First-principles data

formula  symmetry  case  theory  remark  result  lab value
strontium lanthanum ruthenium oxide (SrLa$_{2}$RuO$_{6}$)  R$\bar{3}$, No. 148  -  r²SCAN  -  largest local magnetic moment (spin contribution) 1.568 μB  -
Ba4CuAuBi2  P4/mmm  -  GGA-PBEsol  -  cell volume per atom 34.7 Å³ per atom  -
GeAs2S2Te2  Pmm2  at 0.5 GPa  r²SCAN  -  unit cell dimension a 5.517 Å; lattice parameter b 5.637 Å; c-axis length 11.37 Å; crystal density 5.088 g/cm3; mean nearest-neighbour distance 2.449 Å; average distance from the As site to its first coordination shell 2.797 Å  -
gadolinium nickel lead germanide (Gd$_{2}$Ni$_{8}$PbGe)  Immm, No. 71  -  GGA-PBEsol  -  cell volume per atom 14.5 Å³ per atom  -
Li4RhAg3  R-3m  -  PET-MAD-S 1.6 (machine-learned potential)  -  lowest ω$_{opt}$(Γ) (< 0 if imaginary) 74.03 cm^-1  -
ilmenite-type zinc metagermanate  R$\bar{3}$, No. 148  -  GGA-PBEsol  -  average electron effective mass 0.23 mₑ  -
TiFeNi2  I4/mmm  -  GGA-PBEsol  -  compression modulus 201 GPa  -
TaZn  P4/nmm  -  r²SCAN+rVV10  -  calculated band gap 0.00 eV  -
Bi2 O10 S3  C2/c, No. 15  cell parameters taken from Bi$_{2}$Se$_{3}$O$_{10}$  GGA-PBEsol  -  calculated band gap 3.39 eV  -
Ag4 Ge1 S6 Si1  Cm, No. 8  P = 8 GPa  HSE  -  calculated band gap 1.81 eV  -
L12 SnNi$_{3}$  Pm$\bar{3}$m, No. 221  -  GGA-PBEsol  -  cell volume per atom 12.4 Å³ per atom  volume = 13.03 Å³/atom (diffraction)
Co-Pd-Ni compound Co$_{5}$Pd$_{4}$Ni  P3m1, No. 156  -  PET-OMat-S (machine-learned potential)  -  formation energy per atom 0.08 eV/atom  -
1T-HfS2  P-3m1  -  rev-vdW-DF2  -  lowest ω$_{opt}$(Γ) (< 0 if imaginary) 147.2 cm^-1  -
C$_{5}$H$_{5}$FIN  P2$_{1}$/m, No. 11  P = 1.5 GPa  HSE06+D3  -  cell volume per atom 12.3 Å³ per atom  -
CuHg2TlSe4  Cm  -  PET-OMAD-S (machine-learned potential)  -  lowest ω$_{opt}$(Γ) (< 0 if imaginary) 19.85 cm^-1  -
Pt2Al  Pmma  +1.5% biaxial strain in the (001) plane  MEAM (force field)  -  ΔE vs. the undeformed cell 7.026 meV per atom; average in-plane stress (tensile positive) 5.186 GPa  -
lanthanum ruthenium iron oxide (LaRu$_{2}$FeO$_{6}$)  R3, No. 146  (0001) biaxial strain, ε = -1.2%  GGA-PBEsol  -  electronic DOS in a window of about ±0.2 eV centered on the Fermi energy 0.521 states/eV per atom; spin polarization around the Fermi energy 73.60 %; largest local magnetic moment (spin contribution) 3.595 μB  -
Cs1 Ge1 S3  P$\bar{1}$, No. 2  -  LDA  doubtful: it includes the strain energy of another functional's geometry  formation energy per atom -0.87 eV/atom  -
cadmium mercury zinc telluride (Cd$_{3}$Hg$_{2}$ZnTe$_{6}$)  Cm, No. 8  (001) biaxial strain, ε = +1.5%  r²SCAN  -  ΔE vs. the undeformed cell 3.119 meV per atom; average in-plane stress (tensile positive) 1.040 GPa  -
tin mercury sulfide (SnHg$_{3}$S$_{4}$)  P$\bar{4}$3m, No. 215  (001) biaxial strain, ε = +2%  PET-OMAD-S+D3(BJ) (machine-learned potential)  -  ΔE vs. the undeformed cell 0.168 meV per atom; average in-plane stress (tensile positive) 0.129 GPa  -
Bi2MgSn  No. 122  at 6 GPa  GGA-PBEsol  -  cell volume per atom 32.6 Å³ per atom  -
lead zinc fluoride (Pb$_{2}$ZnF$_{6}$)  I4/mmm, No. 139  -  HSE  -  crystal density 7.741 g/cm3; mean nearest-neighbour distance 2.225 Å; unit cell dimension a 3.990 Å  -
Hg8 Se1 Te7  Pmm2, No. 25  -  vdW-DF2  -  calculated band gap 0.00 eV  -
molybdenum titanium zirconium nitride (Mo$_{2}$TiZr$_{2}$N$_{5}$)  R3m, No. 160  -  MACE-MPA-0 (machine-learned potential)  -  formation energy per atom -1.08 eV/atom  -
Ge5 Nb1 Si1 Ti2  C2, No. 5  P = 2 GPa  r²SCAN+rVV10  -  electronic DOS in a window of about ±0.2 eV centered on the Fermi energy 0.305 states/eV per atom  -
Pb2CdZnSe4  P3m1  -  GGA-PBEsol  -  reciprocal of the direction-averaged inverse hole effective mass 0.626 mₑ  -
Hf1 S5 Te1 Zr2  P1, No. 1  (001) biaxial strain, ε = -2%  LDA  -  calculated band gap 0.31 eV  -
Lu-Mn-Rh compound LuMnRh$_{2}$  Pmmm, No. 47  cell parameters taken from TiMnRh$_{2}$  PBEsol+DMFT  -  maximum PM-phase persistent d-shell moment 3.666 μB; largest instantaneous d-shell magnetic moment 3.808 μB  -
Y4In2O  P21/m  -2% biaxial strain in the (001) plane  r²SCAN  -  electronic DOS in a window of about ±0.4 eV centered on the Fermi energy 0.553 states/eV per atom; ΔE vs. the undeformed cell 6.411 meV per atom; average in-plane stress (tensile positive) -1.913 GPa  -
Ni-Au-Sn compound Ni$_{2}$AuSn$_{2}$  P3m1, No. 156  -  r²SCAN  -  cell volume per atom 16.9 Å³ per atom  -
TaNiGe  P4/nmm  -  MS-PBEl  -  electronic DOS in a window of about ±0.2 eV centered on the Fermi energy 0.788 states/eV per atom  -
cesium sodium bromide (CsNaBr$_{2}$)  P4/nmm, No. 129  -  optB88-vdW  -  calculated E$_{g}$ (direct) 4.018 eV  -